We ran CHGNet 0.3.0 (machine-learned potential) on W2RhCoAl4 in R-3m (at 12 GPa) and found that its cell volume per atom is 13.2 A^3/atom.
When NaAgNb2O6 in R3 is calculated with DFT (PBEsol), the cell volume per atom is 12.0 A^3/atom.
We ran DFT (PBE) on Ni3Cu3Sn2 in R-3m and found that its cell volume per atom is 13.8 A^3/atom.
We ran DFT (PBEsol) on CaYAsS in P4/mmm and found that its cell volume per atom is 23.1 A^3/atom.
When rock-salt SnS in Fm-3m (at 2 GPa) is calculated with DFT-LDA, the cell volume per atom is 22.4 A^3/atom. Experiment gives SnS (Fm-3m) at ambient pressure a volume of 24.39 Å³/atom (diffraction).
When Al3P2As in P3m1 (+0.5% uniaxial strain along [0001]) is calculated with DFT (PBEsol), the cell volume per atom is 21.3 A^3/atom.
We ran DFT (PBEsol) on Ti3VO8 in C2/m (-1.5% biaxial strain in the (100) plane) and found that its cell volume per atom is 10.1 A^3/atom.
We ran PET-OMAD-S (machine-learned potential) on PbSiS4 in I-4 and found that its cell volume per atom is 26.3 A^3/atom.
We ran r2SCAN+D3(BJ) on cinnabar-type CdTe and found that its cell volume per atom is 30.6 A^3/atom. In the lab, CdTe (F-43m) shows a volume of 34.01 Å³/atom (diffraction).
We ran BLYP on HfSiO4 in P2 and found that its cell volume per atom is 19.3 A^3/atom. As measured, HfSiO4 (I41/amd) has a volume of 10.73 Å³/atom (diffraction).
When ScGe2SbTe5 in P3m1 (-0.5% biaxial strain in the (0001) plane) is calculated with rev-vdW-DF2, the cell volume per atom is 29.0 A^3/atom.
When CaPbZrTiO6 in Pm (+1% biaxial strain in the (010) plane) is calculated with DFT (PBEsol), the cell volume per atom is 13.5 A^3/atom.
We ran DFT (PBE) on Mn2NCl in R-3m (remark: not the ground state) and found that its cell volume per atom is 12.7 A^3/atom.
When YInN2 in R-3m is calculated with DFT (PBEsol), the cell volume per atom is 13.4 A^3/atom.
We ran DFT (PBEsol) on Al4PAsSb2 in Cm (+1% biaxial strain in the (100) plane) and found that its cell volume per atom is 25.7 A^3/atom.
When SiC in R-3m is calculated with GFN1-xTB (tight binding), the cell volume per atom is 11.7 A^3/atom. Experimentally, SiC (R3m) has a volume of 10.35 Å³/atom (diffraction).